compound	space group	case	experiment	theory	remark	result
CuS2TaO7	Cmcm	-	-	MACE-MPA-0+D3(BJ) (machine-learned potential)	without LO-TO splitting	top zone-centre optical mode 954 cm⁻¹
ZrMoSi2C4	P3m1	P3m1 order with 10% unlike pairs	-	AM05	doubtful: the average over energy may be far from the value at the Fermi level itself, and can even change the other way	DOS near E_F (about ±0.4 eV) 0.284 states/eV per atom
In₂TiF₆	C2/m, No. 12	-	-	r²SCAN	-	conduction-band effective mass 1.89 m_e
Ca₃Ni₇SiGe	R3m, No. 160	-	-	r²SCAN	-	DOS near E_F (about ±0.4 eV) 0.547 states/eV per atom
Fe₂AgS₄	Fd-3m, No. 227	-	-	TM	not the ground state	net spin moment 0.41 Bohr magnetons per atom
CsYCdCl₆	P312, No. 149	-	-	r²SCAN	-	V/N 35.3 Å^3/atom
CoRh₆Pd	P4/mmm, No. 123	-	-	r²SCAN	-	DOS near E_F (about ±0.4 eV) 1.336 states/eV per atom; spin polarization near E_F -1.27 %; maximum site-projected spin moment 2.228 μB
K₂SrTa₂O₇	I4/mmm, No. 139	-	-	r2SCAN+rVV10	-	conduction-band effective mass 0.45 m_e
CsNaZnS₂	C2/c, No. 15	uniaxial strain ∥ [100]: +3%, transverse dimensions constant	-	r²SCAN	-	calculated smallest valence-to-conduction band gap at the same k-point 3.031 eV
Ni₅GaP	P4/mmm, No. 123	-1.6% (100) biaxial strain	-	LDA	-	DOS near E_F (about ±0.2 eV) 0.173 states/eV per atom; strain energy 6.355 meV per atom; direction-averaged in-plane stress σ_ip (positive for tension) -6.036 GPa
SrAuSeF	P4/nmm, No. 129	-	-	LDA	-	bulk modulus B_0 76 GPa
NaCa₂Ga₄	Immm, No. 71	-0.75% (100) biaxial strain	-	r²SCAN	-	V/N 23.7 Å^3/atom
Hf₂GeAs₃	P-4m2, No. 115	-	-	PET-MAD-S 1.6 (machine-learned potential)	-	lowest Γ-point phonon frequency excluding acoustic modes (imaginary reported as negative) 69.75 cm⁻¹
Ba₂Cu₂MnO₂Se₂	I4/mmm, No. 139	-	-	HSE06	-	DOS near E_F (about ±0.2 eV) 0.026 states/eV per atom; spin polarization near E_F 9.17 %; maximum site-projected spin moment 4.195 μB
Ba8Cu3Au3Zn2	P1	-	-	PET-OMat-S (machine-learned potential)	-	V/N 34.5 Å^3/atom
Ti₂Co₃Zn	R-3m, No. 166	-	-	PBEsol	-	V/N 12.3 Å^3/atom
Mg₂CuGaSe₄	Aem2, No. 39	-	-	HSE06	-	formation energy from the elements -1.00 eV/atom
Ge₃S₅Te	P3m1, No. 156	-	-	rev-vdW-DF2	-	V/N 20.9 Å^3/atom
Na₂ScBiSe₂S₂	P2/m, No. 10	+1% (001) biaxial strain	-	LAK	-	harmonic mean of the directional hole effective masses 0.456 m_e; median of the optical transition energies 4.850 eV
Cr₃B₄	Immm, No. 71	-	a = 2.949, b = 2.992 Å (powder, X-ray diffraction, on the paper's own axes), density = 5.8 g/cm³ (orthorhombic, D7b type, calculated from lattice constants)	r²SCAN	-	a-axis lattice constant 2.897 Å; cell length b 2.924 Å; unit-cell edge length c 12.97 Å; calculated density 6.023 g/cm³; mean NN distance 1.916 Å
MnCu₃Zn₄	P4/mmm, No. 123	-0.75% (100) biaxial strain	-	r²SCAN	doubtful	strain energy 0.742 meV per atom; direction-averaged in-plane stress σ_ip (positive for tension) -1.173 GPa
HfNb₃Co₈Cu₄	Pm-3m, No. 221	-	-	SevenNet-l3i5 (machine-learned potential)	-	bulk modulus B_0 213 GPa
SbSe₂	C2/m, No. 12	-	-	GW (G0W0@r2SCAN)	-	calculated electronic band gap 1.18 eV
Ta₂TiSi₂C₅	P3m1, No. 156	P3m1-ordered, unlike-pair fraction 40%	-	PET-OMAD-S (machine-learned potential)	-	energy relative to the P3m1 ordering with 20% unlike pairs 60.49 meV per atom